With DFT-HSE06, we obtain for BiSCl (space group P63mc) a theoretical band gap of 2.33 eV. Measurements on BiSCl (Pnma) find a band gap of 1.9 eV (powder).
Calculations on cubic ThMgCd2 (space group Fm-3m) with DFT-r2SCAN yield a theoretical band gap of 0.00 eV.
With r2SCAN+rVV10, we obtain for trigonal BaCa2As2 (space group P-3m1) a theoretical band gap of 1.71 eV.
Calculations on cubic NaInSn (space group F-43m) with DFT-r2SCAN yield a theoretical band gap of 0.00 eV.
Calculations on Ti2AsO (space group P63/mmc) with DFT-PBE yield a theoretical band gap of 0.00 eV.
Calculations on orthorhombic Ca2AgBiS4 (space group Fmmm) with DFT-HSE06 yield a theoretical band gap of 1.66 eV.
Calculations on monoclinic Hg2CdS3 (space group C2) with DD-RSH-CAM with spin-orbit coupling yield a theoretical band gap of 2.58 eV.
With DFT-HSE06, we obtain for orthorhombic Ag2SnSe3 (space group Cmc2_1) a theoretical band gap of 0.69 eV. Experimentally, Ag2SnSe3 (phase not stated) has a band gap of 0.81 eV (293 K, photoelectric gap, photoconductivity).